Computed values

Ba1 Bi1 Li1 (P6̄2m) by r2SCAN+D3(BJ) => theoretical direct gap Eg,dir 0.913 eV
CdS (P63mc), at 0.5 GPa by RPBE => theoretical direct gap Eg,dir 1.185 eV [lab value: CdS (sphalerite, F-43m) at ambient pressure: band gap = 2.42 eV (298 K)]
ordered Sc₀.₈In₀.₂N (Immm), +2.4% uniaxial strain along [001], other dimensions held by r²SCAN => theoretical direct gap Eg,dir 1.163 eV
O6 Pb1 Sn1 Sr1 Zr1 (P4/mmm), at 2.5 GPa by HSE06@PBE => theoretical direct gap Eg,dir 4.187 eV
Ge2 S5 Sb1 Sc1 (P3m1) by HSE06 => theoretical direct gap Eg,dir 1.092 eV
Al2PSb (P3m1), -1.5% uniaxial strain along [11-20], other dimensions held by PBEsol => theoretical direct gap Eg,dir 0.247 eV
CdHgTe2 (Pmn21) by PBEsol+D3 (remark: doubtful: the gap is so narrow that the bands may be crossed or inverted) => theoretical direct gap Eg,dir 0.127 eV
strontium magnesium fluoride (P4/mmm) by PBE+D4 => theoretical direct gap Eg,dir 5.803 eV
SnGe3Se4 (Pm), +2.25% shear strain between [010] and [001] by HSE06@PBE => theoretical direct gap Eg,dir 1.311 eV
Ge2HfN4 (Pm), +3% biaxial strain in the (010) plane by HSE06@PBE => theoretical direct gap Eg,dir 2.454 eV
B20 RuGe by TPSS => theoretical direct gap Eg,dir 0.245 eV [lab value: band gap = 0.15 eV (B20 cubic, ceramic, electrical resistivity)]
ordered AlTa₀.₅Nb₀.₅O₄ (Cm) by HSE06@PBE => theoretical direct gap Eg,dir 5.854 eV
LiLa4AuO8 (Cmmm), +4.5% uniaxial strain along [001] by HSE06@PBE => theoretical direct gap Eg,dir 3.350 eV
Ba1 C2 F2 O6 Pb2 (R3̄m), -2.25% biaxial strain in the (10-10) plane, other dimensions held by HSE06@PBE => theoretical direct gap Eg,dir 5.238 eV
wurtzite MgTe (P63mc) by rSCAN => theoretical direct gap Eg,dir 2.998 eV [lab value: band gap = 3.49 eV (β, wurtzite, direct)]
O6 Ti1 W1 Zn1 (Cm), +2% uniaxial strain along [100] by PBE => theoretical direct gap Eg,dir 2.714 eV
rock-salt CsF (Fm-3m) by LDA => theoretical direct gap Eg,dir 5.404 eV
ordered Mg₀.₅Cd₀.₂₅Hg₀.₂₅Te (Cm), +2% biaxial strain in the (010) plane, other dimensions held by HSE06@PBE => theoretical direct gap Eg,dir 1.425 eV
MgCd2S3 (P3m1) by HSE06@PBE => theoretical direct gap Eg,dir 2.539 eV
Cd4Mg3ZnTe8 (I-4m2), at 0.5 GPa by HSE06@PBE => theoretical direct gap Eg,dir 2.067 eV
Mg3 S2 Se3 Te1 Zn3 (P31m) by HSE06@PBE => theoretical direct gap Eg,dir 2.550 eV
ordered InSe₀.₅S₀.₅, 2D sheet by HSE06@PBE => theoretical direct gap Eg,dir 2.638 eV
ordered Sn₀.₅Ge₀.₂₅Si₀.₂₅O₂ (Cmm2) by HSE03 => theoretical direct gap Eg,dir 2.728 eV
ordered Mg₀.₂₅Cd₀.₇₅S₀.₅Se₀.₅ (Amm2), -2.4% biaxial strain in the (010) plane by HSE06 => theoretical direct gap Eg,dir 2.191 eV